[PBE] Sc2Se3 in Pnma, No. 62, ε_biax = +2% in the (100) plane, all other strains zero: mean electron effective mass = 0.75 electron masses
[PBEsol] NiCu5 in C2/m, No. 12, (001) biaxial strain, ε = +1%: density of states within about 0.2 eV of the Fermi level = 0.420 states/eV per atom, energy relative to the unstrained cell = 1.363 meV/atom
[r²SCAN] SrCaHfPbO6 in F-43m, No. 216 (remark: doubtful): hole mass (harmonic mean over directions) = 1.266 m_e
[MACE-MPA-0 (machine-learned potential)] Co5Cu in P-3m1, No. 164, (0001) biaxial strain, ε = +1.6%: energy relative to the unstrained cell = 6.870 meV/atom, mean in-plane stress, positive in tension = 5.952 GPa
[rev-vdW-DF2] NbSe2, nanosheet: density of states within about 0.2 eV of the Fermi level = 0.920 states/eV per atom, mean in-plane Young's modulus of the sheet = 78.94 N/m
[GFN1-xTB (tight binding)] GaB3P4 in P-43m, No. 215: Poisson's ratio (Hill average) = 0.237, Vickers hardness (empirical estimate) = 11.91 GPa, longitudinal speed of sound in a polycrystal = 8.444 km/s, transverse speed of sound in a polycrystal = 4.957 km/s, elastic Debye temperature = 669.1 K
[PBEsol] Fe5Pt3Ni2 in P4/mmm, No. 123, -0.75% [100] uniaxial strain: net magnetic moment = 1.6 μB per atom
[PBEsol] Cu4NBr in P-43m, No. 215: density = 5.571 g/cm³, mean distance to the nearest neighbour = 1.873 Å, lattice constant a = 4.699 Å, mean distance from the Br site to its 4 nearest neighbours = 2.277 Å
[HSEsol] W2TeO9 in Imma, Imma order with 67% unlike pairs (remark: doubtful: it includes the strain energy of another functional's geometry): energy relative to the Cmmm order = -15.37 meV/atom
[PET-MAD-S 1.6 (machine-learned potential)] CsAlH4 in Cmc21, No. 36 (remark: without LO-TO splitting): highest zone-center phonon frequency = 1853 cm⁻¹
[PBE] TiNbSi4 in F222, +1.6% uniaxial strain along [100], other dimensions held: density of states within about 0.2 eV of the Fermi level = 0.260 states/eV per atom, energy relative to the unstrained cell = 4.051 meV/atom, uniaxial stress, positive in tension = 5.411 GPa
[PET-OMat-S (machine-learned potential)] MgO in Fm-3m, No. 225, (111) biaxial strain, ε = -0.8%: volume = 10 Å³ per atom [measured: unstrained MgO (Fm-3m): volume 9.34 Å³/atom (diffraction)]